First-principles data

tetragonal MgAl2Se4 [No. 121] / PET-OMat-S+D3(BJ) (machine-learned potential) / formation energy: -0.9 eV per atom
MgZnO2 [P-4m2], neutral Mg vacancy, 32-atom cell / r2SCAN+rVV10 / net spin moment of the cell: 0.000 μB / largest spin moment on one atom: 0.457 μB
orthorhombic ordered In0.8Ga0.2P0.8Sb0.2(010) surface [No. 44], 4.2 Å thick / HSE06 hybrid DFT (remark: doubtful: it includes the strain energy of another functional's geometry) / surface energy: 0.5 J/m²
Y9ZrIn6 [P1], middle pair / PET-OMat-S (machine-learned potential) / interaction energy of the pair (negative for attraction): 0.608 eV
orthorhombic Sc3As2 [No. 62] / DFT-LDA (remark: doubtful: it includes the strain energy of another functional's geometry) / formation energy: -1.3 eV per atom
V2AlC [R3m] / HSE06 hybrid DFT / density of states within about 0.2 eV of the Fermi level: 0.425 states/eV per atom / mean Fermi velocity: 4.191 10⁵ m/s
Heusler HfCu2Al [No. 225], Ag at the Cu position, 1-in-16 replacement / HSE06 hybrid DFT / density of states within about 0.4 eV of the Fermi level: 0.253 states/eV per atom
TaSnS3Se [P3m1], N substituting for S (site 2 of 3), 1 in 12 / HSE06+D3(BJ) (remark: doubtful) / substitution energy: 2.5 eV
rhombohedral Sc2BiSe(11-20) surface [No. 160], 5.8 Å thick / DFT (PBEsol) / work function: 3.9 eV
orthorhombic Sc5AsSe4(100) surface [No. 71], 5.7 Å thick / DFT (PBEsol) / surface energy: 1.1 J/m²
hexagonal Ba4CaAl5Sn [No. 187], neutral Al-site vacancy (3-fold site), simulation box of 33 atoms / r2SCAN meta-GGA / mean outward shift of the defect site's first shell of neighbours: -0.055 Å / largest shift of a host atom: 0.218 Å
Ti2GaC MAX phase(10-10) surface, 13.2 Å thick / r2SCAN meta-GGA / mean distance to the nearest neighbour: 2.249 Å / distance between the film's outermost nuclei: 11.96 Å / shortest distance between two atoms: 2.028 Å
Bi4Ge3O12 [I-43d], In substituting for Ge, 1 in 6 / DFT (PBEsol) / net spin moment of the cell: 1 μB / largest spin moment on one atom: 0.060 μB
tetragonal Mg4AgGa5 [No. 123] / r2SCAN meta-GGA / volume: 18 Å³ per atom
monoclinic Nb2TiC3(010) surface [No. 12], 4.7 Å thick / HSE06 hybrid DFT (remark: doubtful) / work function: 3.9 eV
tetragonal RaAgSF [No. 129] / HSE06 hybrid DFT / formation energy: -2.1 eV per atom
ScAlO3 perovskite / mBEEF (remark: doubtful: it includes the strain energy of another functional's geometry) / formation energy: -3.6 eV per atom
orthorhombic ordered PbS0.25Se0.75 [No. 44], neutral Pb-on-Se antisite (site 2 of 2), simulation box of 32 atoms / DFT-LDA / largest spin moment on one atom: 0.020 μB
rhombohedral PtPd3In4 [No. 146] / r2SCAN meta-GGA / density of states within about 0.4 eV of the Fermi level: 0.283 states/eV per atom
orthorhombic MnRhP [No. 62] / PET-OMat-S (machine-learned potential) / bulk modulus: 171 GPa [experimental value: MnRhP (P-62m): bulk modulus = 213.5 GPa (high-pressure X-ray diffraction)]
Nb2Rh3Zn [P4/mmm], (110) surface, 6.1 Å film / r2SCAN meta-GGA / work function: 4.6 eV
Zr7P4 [P-1] / HSE06 hybrid DFT / density of states within about 0.4 eV of the Fermi level: 0.466 states/eV per atom
tetragonal Ti3NbFe2(110) surface [No. 123], 6.2 Å thick / DFT (PBEsol) / density of states within about 0.2 eV of the Fermi level: 0.806 states/eV per atom
tetragonal NiCo2S4 [No. 141], Sb at the Ni position, 1-in-4 replacement / r2SCAN meta-GGA / lattice constant a: 6.692 Å / lattice constant c: 9.474 Å / mean distance from the doped site to its 4 nearest neighbours: 2.456 Å / change in volume per atom: 5.688 %
orthorhombic Rh2Pt(100) surface [No. 62], 5.4 Å thick / HSE12s / work function: 5.0 eV
rhombohedral ordered RhPSe0.75S0.25 [No. 146] / r2SCAN meta-GGA / volume: 16 Å³ per atom
CeRuSi3 [I4mm] / r2SCAN+SOC (remark: doubtful: it includes the strain energy of another functional's geometry) / formation energy: -0.7 eV per atom
tetragonal ordered LaRh2Ge1.5Si0.5 [No. 115], neutral Ge-site vacancy (5-fold site), simulation box of 30 atoms / r2SCAN meta-GGA / mean outward shift of the defect site's first shell of neighbours: 0.074 Å / largest shift of a host atom: 0.423 Å
trigonal Li3YAs2(11-20) surface [No. 164], 12.6 Å thick / DFT (PBEsol) / electron affinity: 3.2 eV
orthorhombic Cu4InSn2Bi [No. 25] / vdW-DF-cx / formation energy: 0.1 eV per atom
BaAg6In6 [C2/m] / DFT (PBEsol) / density of states within about 0.4 eV of the Fermi level: 0.317 states/eV per atom
tetragonal ordered BeS0.5Se0.5 [No. 122] / r2SCAN meta-GGA / lattice constant a: 5.021 Å / lattice constant c: 10.03 Å